vanadium monoboride (VB) [Pnma] by PBEsol → density of electronic states g(E) within roughly 0.2 eV on either side of the Fermi level 0.276 states/eV per atom
Cu4O3 [I41/amd] by vdW-DF-cx → density of electronic states g(E) within roughly 0.4 eV on either side of the Fermi level 0.477 states/eV per atom, spin polarization near the Fermi level 2.50 %, highest spin moment of any atom 0.162 Bohr magnetons; vs measured: ordered moment 0.46 μB (single crystal, for Cu, single-crystal neutron diffraction)
Mg₃MnN₃ [Cmcm], point defect P(N) (6-fold site), on 1 of 12 sublattice sites by r2SCAN → ΔE_sub 2.64 eV
FGaMoO₄ [P4/nmm], (100) surface, 13.6-Å-thick slab by HSE06 → γ_surf 0.37 J m⁻²